## orthorhombic HRhS<sub>2</sub> (space group Pmn2<sub>1</sub>)
r2SCAN+rVV10 results
remark: doubtful: it includes the strain energy of another functional's geometry
energy of formation: -0.49 eV/atom

## tetragonal Cd<sub>4</sub>S<sub>5</sub>Zn (space group I-4m2)
PET-MAD-S 1.6 (machine-learned potential) results
energy of formation: -0.86 eV/atom

## orthorhombic Ag<sub>8</sub>In<sub>2</sub>PbSb<sub>4</sub>Sn (space group Cmmm)
r²SCAN results
energy of formation: 0.17 eV/atom

## tetragonal SnTe (tin(II) telluride) (space group I4/mmm)
LDA results
energy of formation: -0.18 eV/atom
experiment: SnTe (Fm-3m): formation enthalpy -60.6 kJ/mol (give or take 0.043, at 298 K, by mass spectrometry of the vapour)

## trigonal Br<sub>6</sub>CaRbSb (space group P312)
LDA results
remark: doubtful: it relaxed to a cell whose proportions differ from the given one's by over 8%
energy of formation: -1.65 eV/atom

## cubic Hf<sub>3</sub>Ir (space group Pm-3n)
LAK results
energy of formation: -0.46 eV/atom

## tetragonal SSb<sub>2</sub>Zn<sub>4</sub> (space group I4/mmm)
HSE06 results
remark: doubtful: it includes the strain energy of another functional's geometry
energy of formation: 0.08 eV/atom

## tetragonal Bi<sub>4</sub>Ti<sub>3</sub>O<sub>12</sub> (bismuth titanate) (space group I4/mmm)
rev-vdW-DF2 results
energy of formation: -2.28 eV/atom